First-principles data

| Compound | Symmetry | System | Method | Remark | Result | lab value |
|---|---|---|---|---|---|---|
| AlBP2 | R3m, #160 | - | LDA | - | cell volume per atom 15.6 Å3/atom | - |
| Ni2NBr | P3m1 | at 20 GPa | PBEsol | - | cell volume per atom 12.1 Å3/atom | - |
| Ca6O4SeS | P-3m1, #164 | - | PBEsol | - | ΔE_f -2.61 eV atom⁻¹ | - |
| CsTlF3 | Fm-3m, #225 | - | LDA | - | calculated minimum direct energy gap 2.199 eV | - |
| Cu4Cl3Br | P3m1, #156 | - | GFN1-xTB (tight binding) | - | harmonic average of the effective mass of holes over crystal directions 3.293 m0; Voigt–Reuss–Hill shear modulus 12.16 GPa; E_VRH 34.07 GPa; C11 73.35 GPa; C12 49.27 GPa | - |
| YGa2N3 | P21/m, #11 | - | LDA | - | ΔE_f -0.88 eV atom⁻¹ | - |
| KLaRu2O6 | I-42m | +1.5% biaxial strain in the (001) plane, other dimensions held | PBEsol | - | DOS within ~0.2 eV of E_F 0.684 states/eV per atom; spin polarisation in the vicinity of the Fermi level -16.53 %; maximum atom-resolved spin moment 0.983 μ_B | - |
| cubic CaVO3 | - | at 3 GPa | PBE | - | DOS within ~0.2 eV of E_F 0.316 states/eV per atom; spin polarisation in the vicinity of the Fermi level 14.70 % | - |
| Mg6As2BiSb | C2, #5 | - | PBE | - | cell volume per atom 27.3 Å3/atom | - |
| cubic perovskite BaMoO3 | Pm-3m | at 20 GPa | PET-MAD-S 1.6 (machine-learned potential) | - | cell volume per atom 12.0 Å3/atom | - |
| Sc2Ga2Al3N7 | Cm | -2.4% biaxial strain in the (001) plane | revPBE | - | calculated minimum direct energy gap 2.446 eV | - |
| ZrNb2C3 | P-3m1 | - | SevenNet-0 (machine-learned potential) | - | cell volume per atom 12.0 Å3/atom | - |
| MnCo3 | R-3m | - | PBEsol | - | calculated E_gap 0.00 eV | - |
| zirconium mononitride | P63/mmc, #194 | under uniaxial strain of -0.75% in the [11-20] direction | LDA | - | calculated E_gap 0.00 eV | unstrained ZrN (phase not stated): band gap = 0 eV (metallic, no gap) |
| Ni3Fe | P2/m, #10 | - | PBEsol | - | ΔE_f -0.03 eV atom⁻¹ | - |
| Sb2Sr2CaFe2O8 | I4/mmm, #139 | - | PBE+D3(BJ) | - | theoretical density 5.599 g/cc; average distance from each atom to its closest neighbor 2.107 angstrom; lattice constant a 3.670 angstrom; cell length c 30.75 angstrom; average Fe-site bond length (4 nearest neighbors) 1.839 angstrom | - |
| fcc copper | - | - | GFN1-xTB (tight binding) | - | Voigt–Reuss–Hill shear modulus 21.34 GPa; E_VRH 58.27 GPa; C11 89.45 GPa; C12 63.41 GPa; C44 29.71 GPa; ν_H 0.365 | shear modulus = 44 GPa (approximate), Young's modulus = 120 GPa (fcc), C11 = 168.4 GPa (single crystal, 300 K), C12 = 122.1 GPa (single crystal, 298 K), C44 = 75 GPa (cubic, single crystal, 298 K), Poisson's ratio = 0.343 (A1 (fcc)) |
| KOs2S6 | Fd-3m, #227 | - | PBE | - | DOS within ~0.4 eV of E_F 0.924 states/eV per atom | - |
| Sn2VTe3S2Se | P3m1, #156 | - | LDA | - | net spin moment 0.13 μ_B/atom | - |
| Cs2SiSe3 | C2/m | +5.4% shear strain between [001] and [010] | GW (G0W0 from PBE) | - | calculated E_gap 3.80 eV | - |
| WGe2 | I4/mmm | at 1.5 GPa | PW91 | - | calculated E_gap 0.00 eV | - |
| Zr3CN2 | C2/m | - | MACE-MPA-0 (machine-learned potential) | - | B_0 253 GPa | - |
| ZrPtSe4 | P2/m | - | optB88-vdW | doubtful: the gap is so narrow that the bands may be inverted | harmonic average of the effective mass of holes over crystal directions 0.334 m0 | - |
| In6GaN7 | R3m | - | SevenNet-0 (machine-learned potential) | - | Voigt–Reuss–Hill shear modulus 50.66 GPa; E_VRH 132.9 GPa; C11 195.6 GPa; C12 82.64 GPa; C13 70.00 GPa; C33 222.8 GPa | - |